Pd<sub>2</sub>V (space group Immm)
functional: PBEsol
density of electronic states g(E) within roughly 0.2 eV on either side of the Fermi level: 0.822 states/eV per atom
average band velocity magnitude at E<sub>F</sub>: 4.033 10⁵ m/s

Ga<sub>2</sub>Fe<sub>2</sub>YC (space group P4/mmm), +3% equibiaxial strain in (001)
functional: r2SCAN
density of electronic states g(E) within roughly 0.2 eV on either side of the Fermi level: 0.631 states/eV per atom
strain energy: 29.01 meV/atom
average in-plane normal stress (+ tensile, − compressive): 10.77 GPa

VNiInBr<sub>6</sub> (space group P312)
functional: HSE06
remark: not the ground state
density of electronic states g(E) within roughly 0.2 eV on either side of the Fermi level: 0.037 states/eV per atom
spin polarization near the Fermi level: -44.10 %
largest single-site spin moment (m<sub>max</sub>): 2.627 μB

AgIr<sub>2</sub>La<sub>2</sub> (space group Immm), constrained to the La<sub>2</sub>Ir<sub>2</sub>Cu lattice
functional: HSE06
density of electronic states g(E) within roughly 0.2 eV on either side of the Fermi level: 0.507 states/eV per atom

CaLa2Ga (space group P4mm)
functional: r2SCAN
density of electronic states g(E) within roughly 0.2 eV on either side of the Fermi level: 0.906 states/eV per atom
average band velocity magnitude at E<sub>F</sub>: 2.599 10⁵ m/s
direction-averaged Drude plasma frequency: 2.529 eV
in-plane Drude plasma frequency: 2.934 eV
ω<sub>p</sub> ∥ c: 1.404 eV
bulk resistivity × MFP, directional mean: 27.30 10⁻¹⁶ Ω m²

Cu<sub>3</sub>GeS<sub>4</sub> (space group I-42m), constrained to the Ag<sub>3</sub>GeS<sub>4</sub> lattice
functional: HSE06
density of electronic states g(E) within roughly 0.2 eV on either side of the Fermi level: 0.756 states/eV per atom

Mo3W2Ru (space group P4/mmm), on the lattice of Ta3W2Ru
functional: r2SCAN
density of electronic states g(E) within roughly 0.2 eV on either side of the Fermi level: 0.968 states/eV per atom
direction-averaged Drude plasma frequency: 4.920 eV
in-plane Drude plasma frequency: 5.174 eV
ω<sub>p</sub> ∥ c: 4.366 eV
bulk resistivity × MFP, directional mean: 8.524 10⁻¹⁶ Ω m²
(ρλ)_ab: 7.462 10⁻¹⁶ Ω m²

MnLaGe (space group P4/nmm)
functional: TM
density of electronic states g(E) within roughly 0.2 eV on either side of the Fermi level: 0.742 states/eV per atom
spin polarization near the Fermi level: -71.92 %
largest single-site spin moment (m<sub>max</sub>): 2.159 μB
observed: ordered moment = 2.41 μB (for Mn, 280 K, neutron powder diffraction)